compound  space group  measured  functional  lattice constant a [angstrom]  c-axis lattice parameter [angstrom]
Ba<sub>3</sub>Cr<sub>2</sub>O<sub>8</sub> (barium chromate(V))  No. 166  a = 5.742, c = 21.387 Å (rhombohedral R-3m, hexagonal axes, 300 K, hexagonal setting, powder neutron diffraction)  B3LYP  5.843  21.498